Formula, Space group, Case, measured, Functional, Remark, Result
NiRe2O8, P-3m1, "neutral O vacancy (1-fold site), 33-atom cell", -, r²SCAN+rVV10, -, theoretical largest Eg near the Fermi energy 1.955 eV; theoretical E_gap (HOMO-LUMO) 1.955 eV
calcium metagermanate wollastonite, P-1, "tin on the germanium site (Sn_Ge) (site 2 of 3), 1 in 6", -, LDA, -, theoretical largest Eg near the Fermi energy 3.144 eV; theoretical E_gap (HOMO-LUMO) 3.144 eV
Ruddlesden-Popper Ba2ZrO4, I4/mmm, -, -, PBEsol+SOC, -, theoretical largest Eg near the Fermi energy 2.979 eV; theoretical E_gap (HOMO-LUMO) 2.979 eV
InGaP2, R-3m, -, InGaP2 (phase not stated): band gap 1.86 eV (lattice-matched to GaAs; varies with ordering), B3PW91, -, theoretical largest Eg near the Fermi energy 1.039 eV; theoretical E_gap (HOMO-LUMO) 1.039 eV
BSiPN4, R3, -, -, DD-r²SCANH, -, theoretical largest Eg near the Fermi energy 7.061 eV; theoretical E_gap (HOMO-LUMO) 7.061 eV
SrLa2SnO6, R3, -, -, RS-DDH, -, theoretical largest Eg near the Fermi energy 5.804 eV; theoretical E_gap (HOMO-LUMO) 5.804 eV
Li2PdBr6, P-31m, "neutral Li vacancy, 27-atom cell", -, HSE06+D3(BJ), -, theoretical largest Eg near the Fermi energy 1.570 eV; theoretical E_gap (HOMO-LUMO) 0.000 eV; net spin magnetization integrated over the cell 1 μ_B; maximum local spin moment 0.126 μ_B
Cd3Hg2ZnS6, P3m1, -, -, HSE06, -, theoretical largest Eg near the Fermi energy 1.298 eV; theoretical E_gap (HOMO-LUMO) 1.298 eV
LiCu3TiTe4, P-43m, "neutral lithium-on-titanium antisite (Li_Ti), 36-atom cell", "undoped LiCu3TiTe4 (P-43m): band gap 1.34 eV (powder, diffuse reflectance)", HSE06, -, theoretical largest Eg near the Fermi energy 1.518 eV; theoretical E_gap (HOMO-LUMO) 0.000 eV
Cd4ZnSeTe4, I-4m2, "neutral Te-on-Cd antisite (next to 2 Se and 2 Te), 30-atom cell", -, HSE06, -, theoretical largest Eg near the Fermi energy 0.718 eV; theoretical E_gap (HOMO-LUMO) 0.718 eV; net spin magnetization integrated over the cell 2 μ_B; maximum local spin moment 0.685 μ_B
Ba2SnTe3, P-1, "iodine on the tellurium site (I_Te) (5-fold site), 1 in 18", -, HSE06, doubtful, theoretical largest Eg near the Fermi energy 1.489 eV; net spin magnetization integrated over the cell 1 μ_B; maximum local spin moment 0.285 μ_B
ordered MoS1.5Se0.5, P-6m2, -, "MoS1.5Se0.5 (alloy, P63/mmc): optical gap 1.79 eV (1 layer, photoluminescence)", HSE06, -, theoretical largest Eg near the Fermi energy 1.322 eV; theoretical E_gap (HOMO-LUMO) 1.322 eV
GaAlBN3, Cmc2_1, "neutral native nitrogen interstitial (N_i), 24-atom cell", -, HISS, doubtful, theoretical largest Eg near the Fermi energy 2.727 eV
Cd7Se6Te, R3m, -, -, HSE06, -, theoretical largest Eg near the Fermi energy 0.823 eV; theoretical E_gap (HOMO-LUMO) 0.823 eV
alamosite (lead metasilicate), -, -, -, HSE06, -, theoretical largest Eg near the Fermi energy 4.235 eV; theoretical E_gap (HOMO-LUMO) 4.235 eV
Tl2PdCl3Br, Amm2, "selenium on the bromine site (Se_Br), 1 in 4", -, r²SCAN, "doubtful: the run may have ended in a false, metastable or unconverged electronic or spin state", theoretical largest Eg near the Fermi energy 0.553 eV; theoretical E_gap (HOMO-LUMO) 0.026 eV